- molybdenum trioxide (Pbcn): HSE06, of the electrons alone, at long wavelengths optical birefringence 0.412, n 2.148 [measured: MoO3 (Pnma): refractive index = 2.3]
- MgZn2O3 (Imm2): r2SCAN, of the electrons alone, at long wavelengths optical birefringence 0.021, n 1.923
- cubic BaSnO3 (Pm-3m): r2SCAN0, of the electrons alone, at long wavelengths optical birefringence 0.000, n 1.962 [measured: refractive index = 2.07]
- CaAgVO4 (Pnma): r2SCAN+U, of the electrons alone, at long wavelengths optical birefringence 0.175, n 2.020
- KTaS5 (P2_1/c): r2SCANh, of the electrons alone, at long wavelengths optical birefringence 0.538, n 2.263
- Ba4SrO5 (R-3m): r2SCANh, of the electrons alone, at long wavelengths optical birefringence 0.000, n 1.914
- BeSiP2 (I-42d): r2SCANh, of the electrons alone, at long wavelengths optical birefringence 0.015, n 2.881
- MgSnO3 (R3c): r2SCANh, of the electrons alone, at long wavelengths optical birefringence 0.007, n 1.891
- CaVO2 (R-3m): HSE06, on the structure from r2SCAN, of the electrons alone, at long wavelengths optical birefringence 0.066, n 2.135
- GaAlSb2 (R3m): HSE06+D3, of the electrons alone, at long wavelengths optical birefringence 0.016, n 3.374
- garnet-type Ca3In2Ge3O12: r2SCANh, of the electrons alone, at long wavelengths optical birefringence 0.000, n 1.833
- hafnium oxysulfide (P2_13): r2SCAN, of the electrons alone, at long wavelengths optical birefringence 0.000, n 2.554
- orthorhombic aluminum molybdate: HSE06, of the electrons alone, at long wavelengths optical birefringence 0.019, n 1.699
- GeSi7 (P-43m): r2SCAN, of the electrons alone, at long wavelengths optical birefringence 0.000, n 3.470
- Ga2BP3O12 (P6_3/m): r2SCANh, of the electrons alone, at long wavelengths optical birefringence 0.022, n 1.643
- R-niobium pentoxide (C2/m): r2SCANh, of the electrons alone, at long wavelengths optical birefringence 0.075, n 2.107 [measured: Nb2O5 (B, C2/c): refractive index = 2.64 (at 632.8 nm)]
- Tl3NbO4 (Imm2): r2SCANh, of the electrons alone, at long wavelengths optical birefringence 0.033, n 2.139
- K2SbO2(PO4) (Pnma): r2SCAN, of the electrons alone, at long wavelengths optical birefringence 0.122, n 1.611
- tetragonal Ba2CoSi2O7: HSE06, on the structure from r2SCAN+U, of the electrons alone, at long wavelengths optical birefringence 0.009, n 1.698
- Ba2ErSbO6 (Fm-3m): r2SCAN0, of the electrons alone, at long wavelengths optical birefringence 0.000, n 1.908
- SbO(AsO4) (P2_12_12_1): HSE06, of the electrons alone, at long wavelengths optical birefringence 0.049, n 1.721
- tristrontium aluminate (I4/mmm): HSE06, of the electrons alone, at long wavelengths optical birefringence 0.009, n 1.813 [measured: Sr3Al2O6 (Pa-3): refractive index = 1.728 (powder, at 589 nm, grain immersion)]
- alpha-zinc metaphosphate: r2SCANh, of the electrons alone, at long wavelengths optical birefringence 0.017, n 1.642 [measured: ZnP2O6 (amorphous): refractive index = 1.526 (at 546.1 nm)]
- Ca3MgSe4 (P4/mmm): HSEsol, of the electrons alone, at long wavelengths optical birefringence 0.007, n 2.315